Computed values

GGA-PBE run on platinum chromium antimonide (PtCrSb2) (P-3m1, #164), (10-10) face, slab thickness = 14.3 Å finished: magnetic moment = 0.8 μB/atom
GGA-PBE run on (100)-oriented PdSSe surface (Pca21, #29), slab thickness = 5.8 Å finished: electron affinity = 4.7 eV
r²SCAN run on Co2AgCu4 intermetallic (C2/m, #12), (100) face, slab thickness = 10.5 Å finished: work function = 4.6 eV
r²SCAN run on NbMo intermetallic (Cmm2, #35), neutral niobium vacancy (VNb) (site 3 of 3), 24 atoms/cell finished: density of states within about 0.4 eV of the Fermi level = 0.783 states/eV per atom
GGA-PBEsol run on platinum palladium silicide (Pt2Pd4Si3) (Amm2, #38) finished: density of states within about 0.4 eV of the Fermi level = 0.196 states/eV per atom
GGA-PBE run on AlB3Mg6S12 (Pm, #6) finished: density = 2.322 g/cm³, mean distance to the nearest neighbour = 2.095 Å, lattice constant a = 5.792 Å, lattice constant b = 10.80 Å, lattice constant c = 6.749 Å, β of the conventional cell = 92.22 °
SevenNet-l3i5 (machine-learned potential) run on GeSiO4 (C2), neutral F interstitial, 36-atom cell, from the pure elements finished: formation energy = -0.6 eV
HSEsol run on rubidium copper telluride (RbCuTe) (P4/nmm, #129), (100) face, slab thickness = 11.8 Å finished: electron affinity = 2.1 eV
HSE06@PBE run on BaAg2SnSe4 (I222), (001) surface, 4.3 Å film finished: calculated band gap = 2.5 eV [experiment: bulk BaAg2SnSe4 (orthorhombic, I222): band gap 1.42 eV]
GGA-PBEsol run on AlBN2 (Pmc21), Si substituting for B, 1 in 8 finished: lattice constant a = 2.861 Å, lattice constant b = 5.048 Å, lattice constant c = 4.591 Å, mean distance from the doped site to its 4 nearest neighbours = 1.811 Å, change in volume per atom = 2.765 %
LDA run on zirconium molybdenum telluride (ZrMoTe4) (P-6m2, #187) finished: density of states within about 0.4 eV of the Fermi level = 0.455 states/eV per atom
GGA-PBEsol run on (110)-oriented body-centered cubic elemental tantalum surface, slab thickness = 9.3 Å finished: work function = 4.9 eV [experiment: work function 4.8 eV (bcc, (110) face)]
LDA run on (110)-oriented zinc-blende gallium monophosphide surface (F-43m, #216), slab thickness = 11.5 Å (remark: doubtful: it includes the strain energy of another functional's geometry) finished: surface energy = 1.0 J/m2 [experiment: surface energy 1.9 J/m² (zinc-blende, (110) face)]
PBE0@PBE run on (010)-oriented ordered Ga0.5Al0.5N surface (Pmc21, #26), slab thickness = 16.3 Å finished: calculated band gap = 4.4 eV
PBE+D3(BJ) run on Ta2SeS4 (C2/m) finished: density = 6.746 g/cm³, mean distance to the nearest neighbour = 2.433 Å, lattice constant a = 15.63 Å, lattice constant b = 3.377 Å, lattice constant c = 5.564 Å, β of the conventional cell = 107.5 °
r²SCAN run on HfO12Pb4Ti2Zr (Imm2, #44) finished: hole mass (harmonic mean over directions) = 0.616 m_e
GGA-PBEsol run on potassium manganese arsenide (KMnAs) (P4/nmm, #129), neutral potassium vacancy (VK), 24 atoms/cell finished: mean outward shift of the defect site's first shell of neighbours = -0.028 Å, largest shift of a host atom = 0.126 Å
GGA-PBEsol run on Fe2Co3 intermetallic (C2/m, #12), (001) face, slab thickness = 11.9 Å finished: density of states within about 0.2 eV of the Fermi level = 1.069 states/eV per atom, spin polarisation near the Fermi level = -57.03 %, largest spin moment on one atom = 2.715 μB
r²SCAN run on titanium tantalum vanadium silicide (Ti2TaVSi4) (Pmm2, #25), lead substitutional on vanadium (Pb_V), substituted fraction x = 1/4 finished: substitution energy = 3.0 eV
LDA run on MoSiC2 (P3m1), As substituting for C (next to 4 Mo), 1 in 16 finished: lattice constant a = 3.082 Å, lattice constant c = 11.23 Å, mean distance from the doped site to its 4 nearest neighbours = 2.413 Å, change in volume per atom = 2.919 %
PET-OMAD-S (machine-learned potential) run on WSnS2Se2 (P3m1), Mo substituting for W, 1 in 4 (remark: doubtful: it includes the strain energy of another functional's geometry) finished: substitution energy = -0.3 eV
GGA-PBEsol run on (001)-oriented orthorhombic lanthanum scandium oxide surface (Pnma, #62), slab thickness = 5.6 Å finished: surface energy = 1.2 J/m2
GGA-PBEsol run on tetragonal tungsten silicide (I4/mmm, #139), with -0.5% equibiaxial strain applied parallel to (001) finished: density of states within about 0.4 eV of the Fermi level = 0.134 states/eV per atom
LDA run on MgSc4CdAl2 intermetallic (R-3m, #166) finished: lattice constant a = 4.790 Å, lattice constant c = 23.51 Å